Task: estimate the DFT (r2SCAN) result for a dilute P solute in LaIrSi (P213) (remark: it replaces Si; with a chemical potential of -1.7 eV for the replaced atom).
Answer: E_sol relative to the pure solute element -2.59 eV

Task: estimate the DFT (r2SCAN) result for the (001) surface of SrNi2P2 (I4/mmm) (ending in Sr over P and, on the other side, ending in P over 2 Ni).
Answer: mean E_surf 0.99 J/m2 and isotropic part of the mean tensile surface stress -0.3 N/m

Q: What does r2SCAN+rVV10 with HSE06 band edges give for substitutional Eu on the Sn site (EuSn) in Cs2Sn(NH2)6 (P-3, no. 147) (remark: further charges may be stable)?
A: The number of unpaired electrons in the 0 charge state is 5, the number of unpaired electrons in the -1 charge state is 6 and the number of unpaired electrons in the -2 charge state is 7.

Task: estimate the DFT (r2SCAN) result for a MgHfN2(10-14) slab (R-3m, no. 166) (outermost layer MgHfN2, subsurface MgHfN2, from the bulk band edges).
Answer: valence band maximum below the vacuum level 4.32 eV

Task: estimate the hybrid DFT (HSE06) result for a C6H8Cl2CuN2(20-1) slab (C2/m, no. 12) (outermost layer Cl, subsurface 2 H, from the bulk band edges).
Answer: E_vac − E_CBM 4.78 eV

Task: estimate the r2SCAN with HSE06 band edges result for substitutional Mg on the Ga site (MgGa) in Ag2GaBO4 (I-4, no. 82) (remark: further charges may be stable).
Answer: (0/−1) acceptor level above the valence band 1.31 eV and (0/−1) acceptor level below the conduction band 0.77 eV

Task: estimate the r2SCAN with HSE06 band edges result for a S self-interstitial (S_i) in B2CS (I-42d, no. 122).
Answer: number of unpaired electrons in the +1 charge state 1 and number of unpaired electrons in the 0 charge state 0.00

Q: What does hybrid DFT (HSE06) give for substitutional Cl on the O site (ClO) in magnesium selenate (Pnma, no. 62) (4c site (0.12, 0.25, 0.79))?
A: The (+1/−1) transition level above the valence band is 3.06 eV and the (+1/−1) transition level below the conduction band is 2.57 eV.

Q: What does r2SCAN+rVV10 give for KZnSb (P6_3/mmc, no. 194)?
A: The volume is 30.4 A^3/atom.
When it is measured, the volume is 31.24 Å³/atom (diffraction).

Task: estimate the PBE0 result for the Mg–Mg complex (MgIn–MgIn) in c-indium oxide.
Answer: binding energy of the complex ((Mg_In–Mg_In)^0 formed from Mg_In^0 + Mg_In^0, positive = bound) 1.39 eV and binding energy of the complex ((Mg_In–Mg_In)^-2 formed from Mg_In^-1 + Mg_In^-1, positive = bound) -0.43 eV

Q: What does DFT (r2SCAN) give for a SrCu2Ga(10-11) slab (R-3m, no. 166) (outermost layer half a plane of Ga, subsurface Cu)?
A: The surface energy σ is 1.16 J/m2.

Q: What does RPA+ on HSE06's orbitals give for Zr hopping between interstitial positions in aluminum arsenide (singly positive, unpaired electrons: 3) (remark: If the spin changes on the way, to 1 unpaired electrons, the barrier in r2SCAN could be as low as 1.82 eV)?
A: The Em (3D) is 2.39 eV.

Q: What does DFT (r2SCAN) give for a potassium sulfamate(010) slab (Pbcm, no. 57) (outermost layer 2 O, subsurface 2 H)?
A: The surface energy σ is 0.17 J/m2.

Q: What does hybrid DFT (HSE06) give for C on Al's site next to Mg on Al's site in α-Al2O3 (R-3c) (remark: C_Al–Mg_Al(-6) can rearrange into a lower defect; C_Al–Mg_Al(-6) has rearranged away from the named sites; the host may rearrange around C_Al–Mg_Al(-6); some electrons of C_Al–Mg_Al(-6) may be the host's own; C_Al–Mg_Al(-6) may not be converged; shallow levels aren't counted)?
A: The lowest stable charge state is -6 e.

Q: What does r2SCAN+rVV10 with HSE06 band edges give for a vacancy on the Nb sublattice (VNb) in Nb3TeI7 (P3m1, no. 156) (assuming phase equilibrium with the bulk decomposition products) (remark: further charges may be stable)?
A: The formation energy with the Fermi level at midgap is 2.66 eV.

Task: estimate the DFT (r2SCAN) result for a Hf3SnO8(001) slab (P2, no. 3) (outermost layer 2 O, subsurface 2 Hf, from the bulk band edges).
Answer: E_vac − E_CBM 3.11 eV

Task: estimate the hybrid DFT (HSE06) result for the Y–N complex (YHf–NO) in monoclinic hafnium oxide (remark: the host may rearrange around N_O–Y_Hf(+5); N_O–Y_Hf(+5) may not be converged; the host may rearrange around N_O(+6); N_O(+6) may not be converged; the host may rearrange around Y_Hf(+1)).
Answer: binding energy of the complex (Fermi level at the host's own trapped hole's level, positive = bound) 1.09 eV

Task: estimate the DFT (r2SCAN) result for a B2AsP(101) slab (I-42d, no. 122) (outermost layer half a plane of B, subsurface As).
Answer: mean E_surf 2.11 J/m2, E_CBM − ESS (lowest unoccupied surface state) 0.57 eV and isotropic part of the mean tensile surface stress 4.4 N/m

Q: What does DFT (r2SCAN) give for the vacancy–Al complex (VGa–AlGa) in β-gallium oxide (C2/m, no. 12) (remark: Al_Ga–v_Ga(+1) can rearrange into a lower defect; Al_Ga–v_Ga can rearrange into a lower defect; v_Ga(+1) can rearrange into a lower defect; the host may rearrange around v_Ga(+1); v_Ga can rearrange into a lower defect)?
A: The binding energy of the complex ((Al_Ga–V_Ga)^+1 formed from Al_Ga^0 + V_Ga^+1, positive = bound) is -0.48 eV.

Q: What does hybrid DFT (HSE06) give for a Sr2Mn3(HPO4)2(PO4)2(10-1) slab (P2_1/c, no. 14) (outermost layer O, subsurface O and Sr, from the bulk band edges)?
A: The valence band maximum below the vacuum level is 7.28 eV.

Q: What does DFT (r2SCAN) give for a Ge7Si25(001) slab (P1, no. 1) (outermost layer Ge3Si, subsurface 4 Si, from the bulk band edges)?
A: The valence band maximum below the vacuum level is 4.88 eV.

Q: What does r2SCAN+rVV10 with HSE06 band edges give for substitutional Ge on the As site (GeAs) in As2SeS2 (P2_1/c, no. 14) (atomic position 4e: 0.29, 0.67, 0.98)?
A: The number of unpaired electrons in the +1 charge state is 0.00, the number of unpaired electrons in the 0 charge state is 1 and the number of unpaired electrons in the -1 charge state is 0.00.

Task: estimate the hybrid DFT (HSE06) result for a vacancy on the Sr sublattice (VSr) in tetragonal perovskite strontium stannate (remark: further charges may be stable).
Answer: (+2/−1) transition level above the valence band 0.69 eV, (+2/−1) transition level below the conduction band 2.78 eV, (−1/−2) double acceptor level above the valence band 0.82 eV and (−1/−2) double acceptor level below the conduction band 2.66 eV

Q: What does r2SCAN+U give for a ScMoO4(011) slab (Pbcn, no. 60) (outermost layer O, subsurface O and 2 O)?
A: The surface energy σ is 1.12 J/m2.

Q: What does DFT (r2SCAN) give for vacancy-assisted diffusion of substitutional Ga on Si sites in silicon carbide (3C, doubly negative, unpaired electrons: 3) (remark: The lowest form has the vacancy as far from the guest as the definition allows, so they may repel, and be kept together only by the definition; If the spin changes on the way, to 1 unpaired electrons, the barrier in r2SCAN could be as low as 3.69 eV; If the spin changes on the way, to 1 unpaired electrons, the barrier in HSE06 could be as low as 3.60 eV; this method missed its lab check)?
A: The Em (3D) is 3.84 eV.

Q: What does r2SCAN with HSE06 band edges give for substitutional Al on the Sn site (AlSn) in MgBeSn2P4 (I-4, no. 82) (2b lattice site, (x, y, z) = (0, 0, 0.5), growth limit where this defect forms most easily) (remark: further charges may be stable)?
A: The ΔEf(q = 0) with the Fermi energy at the VBM is 1.29 eV and the ΔEf(q = -1) with the Fermi energy at the VBM is 1.39 eV.

Task: estimate the DFT (r2SCAN) result for titanium(IV) carbonate (P2_1/c, no. 14).
Answer: C–O nearest-neighbor distance 1.26 Å and Ti–O nearest-neighbor distance 1.91 Å

Task: estimate the r2SCAN+rVV10 with HSE06 band edges result for a vacancy on the H sublattice (VH) in rock-salt rubidium hydride (Fm-3m, no. 225) (assuming phase equilibrium with the bulk decomposition products).
Answer: ΔEf(q = +1) with the Fermi energy at the VBM -1.92 eV, ΔEf(q = 0) with the Fermi energy at the VBM 0.48 eV and ΔEf(q = -1) with the Fermi energy at the VBM 4.39 eV

Q: What does DFT (r2SCAN) give for an orthorhombic dimolybdenum carbide(111) slab (outermost layer Mo, subsurface Mo, Mo and 2 C)?
A: The work function φ is 3.90 eV.
When Mo2C (phase not stated) is measured, the work function is 4.74 eV.

Task: estimate the r2SCAN+rVV10 result for a CdSb2(110) slab (I4_122, no. 98) (outermost layer half a plane of Cd, subsurface 2 Sb, from the bulk band edges).
Answer: E_vac − E_CBM 4.53 eV

Q: What does hybrid DFT (HSE06) give for the (0001) surface of Mo2SeS3 (P-6m2) (ending in Se over Mo, from the bulk band edges)?
A: The E_vac − E_CBM is 4.35 eV.

Q: What does hybrid DFT (HSE06) give for a vanadium-on-Al antisite defect in aluminum vanadate (C2/m, no. 12) (remark: further charges may be stable)?
A: The (+2/+1) double donor level above the valence band is 2.04 eV, the (+2/+1) double donor level below the conduction band is 1.83 eV, the (+1/0) donor level above the valence band is 2.20 eV, the (+1/0) donor level below the conduction band is 1.67 eV, the (0/−1) acceptor level above the valence band is 3.07 eV and the (0/−1) acceptor level below the conduction band is 0.80 eV.